tetragonal AlGa₂MgBa (I-4m2) by PET-MAD-S 1.6 (machine-learned potential) -> Voigt–Reuss–Hill shear modulus 35.63 GPa, VRH Young's modulus 84.55 GPa, single-crystal elastic constant C11 89.02 GPa, single-crystal elastic constant C12 22.06 GPa, single-crystal elastic constant C13 28.55 GPa, single-crystal elastic constant C33 69.34 GPa
tetragonal Mo₂Ta₅ (I4/mmm) by EAM (force field) -> Voigt–Reuss–Hill shear modulus 76.42 GPa, VRH Young's modulus 203.9 GPa, single-crystal elastic constant C11 277.4 GPa, single-crystal elastic constant C12 167.4 GPa, single-crystal elastic constant C13 166.6 GPa, single-crystal elastic constant C33 291.4 GPa
monoclinic In₃P₂As (Cm) by GFN1-xTB (tight binding) -> Voigt–Reuss–Hill shear modulus 21.17 GPa, VRH Young's modulus 57.05 GPa, isotropic Poisson ratio (VRH) 0.347, empirically estimated Vickers hardness 3.197 GPa, longitudinal acoustic velocity (polycrystalline average) 4.286 km/s, speed of sound (shear waves, polycrystal) 2.072 km/s
hexagonal Ti₃Ta₄ (P6/mmm) by SevenNet-l3i5 (machine-learned potential) -> Voigt–Reuss–Hill shear modulus 32.44 GPa, VRH Young's modulus 91.49 GPa, single-crystal elastic constant C11 218.0 GPa, single-crystal elastic constant C12 156.3 GPa, single-crystal elastic constant C13 148.8 GPa, single-crystal elastic constant C33 192.4 GPa
InGa3As3Sb (P3m1) by DFT (LDA) -> Voigt–Reuss–Hill shear modulus 34.05 GPa, VRH Young's modulus 86.65 GPa, single-crystal elastic constant C11 110.5 GPa, single-crystal elastic constant C12 45.33 GPa, single-crystal elastic constant C13 30.56 GPa, single-crystal elastic constant C33 137.4 GPa
B3P2N (P3m1) by DFT-PBEsol -> Voigt–Reuss–Hill shear modulus 141.7 GPa, VRH Young's modulus 343.3 GPa, single-crystal elastic constant C11 358.8 GPa, single-crystal elastic constant C12 143.2 GPa, single-crystal elastic constant C13 65.64 GPa
monoclinic SnKHI₂ (P2₁/m) by rVV10 -> Voigt–Reuss–Hill shear modulus 7.56 GPa, VRH Young's modulus 19.04 GPa, isotropic Poisson ratio (VRH) 0.260
hexagonal GaTi₄C₂As (P-6m2) by PET-OMAD-S (machine-learned potential) -> Voigt–Reuss–Hill shear modulus 95.86 GPa, VRH Young's modulus 236.5 GPa, single-crystal elastic constant C11 256.8 GPa, single-crystal elastic constant C12 92.65 GPa, single-crystal elastic constant C13 94.24 GPa, single-crystal elastic constant C33 256.9 GPa
rhombohedral AlTa₂C (R-3m) by PET-MAD-S 1.6 (machine-learned potential) -> Voigt–Reuss–Hill shear modulus 102.0 GPa, VRH Young's modulus 251.8 GPa, single-crystal elastic constant C11 315.4 GPa, single-crystal elastic constant C12 90.79 GPa, single-crystal elastic constant C13 95.83 GPa, single-crystal elastic constant C33 237.4 GPa [expt.: AlTa2C (211 MAX phase, P63/mmc): Young's modulus 292 GPa; AlTa2C (P63/mmc): shear modulus 121 GPa (polycrystal, experiment)]
orthorhombic B₂NP (Pmn2₁) by DFT-PBEsol -> Voigt–Reuss–Hill shear modulus 204.2 GPa, VRH Young's modulus 471.8 GPa, isotropic Poisson ratio (VRH) 0.155, empirically estimated Vickers hardness 30.83 GPa, longitudinal acoustic velocity (polycrystalline average) 12.44 km/s
monoclinic Al₄CaSrO₈ (Pm) by hybrid DFT (HSE06) -> Voigt–Reuss–Hill shear modulus 91.90 GPa, VRH Young's modulus 231.7 GPa, Γ-point frequency of the computational cell's topmost phonon branch 727.5 cm-1, alloy formation enthalpy from the P21/m parent compounds CaAl₂O₄ and SrAl₂O₄ 7.670 meV atom⁻¹, isotropic Poisson ratio (VRH) 0.261, longitudinal acoustic velocity (polycrystalline average) 8.394 km/s
NbHfAl (Imma) by PET-OMat-S (machine-learned potential) (remark: doubtful: it relaxed to a cell whose proportions differ from the given one's by over 8%) -> Voigt–Reuss–Hill shear modulus 35.56 GPa, VRH Young's modulus 96.54 GPa, isotropic Poisson ratio (VRH) 0.357, longitudinal acoustic velocity (polycrystalline average) 4.341 km/s, speed of sound (shear waves, polycrystal) 2.045 km/s, Debye temperature derived from elastic moduli 254.9 K
cubic CdCa₃F₈ (Pm-3m) by DFT-PBEsol -> Voigt–Reuss–Hill shear modulus 38.75 GPa, VRH Young's modulus 102.0 GPa, Γ-point frequency of the computational cell's topmost phonon branch 394.0 cm-1, alloy formation enthalpy from the Fm-3m parent compounds CaF₂ and CdF₂ 1.918 meV atom⁻¹, isotropic Poisson ratio (VRH) 0.316, longitudinal acoustic velocity (polycrystalline average) 6.000 km/s
rhombohedral SnPbK₂Cl₆ (R3) by MACE-MPA-0 (machine-learned potential) -> Voigt–Reuss–Hill shear modulus 4.58 GPa, VRH Young's modulus 12.50 GPa, single-crystal elastic constant C11 21.67 GPa, single-crystal elastic constant C12 14.20 GPa, single-crystal elastic constant C13 13.26 GPa, single-crystal elastic constant C33 16.91 GPa
hexagonal ZnCaOTe (P6₃mc) by SevenNet-0+D3(BJ) (machine-learned potential) -> Voigt–Reuss–Hill shear modulus 21.68 GPa, VRH Young's modulus 57.80 GPa, single-crystal elastic constant C11 86.44 GPa, single-crystal elastic constant C12 48.96 GPa, single-crystal elastic constant C13 41.04 GPa, single-crystal elastic constant C33 84.19 GPa
tetragonal Hg₂SiGeP₄ (I-4) by PET-OMat-S (machine-learned potential) -> Voigt–Reuss–Hill shear modulus 37.28 GPa, VRH Young's modulus 94.86 GPa, single-crystal elastic constant C11 106.6 GPa, single-crystal elastic constant C12 50.59 GPa, single-crystal elastic constant C13 54.25 GPa, single-crystal elastic constant C33 93.57 GPa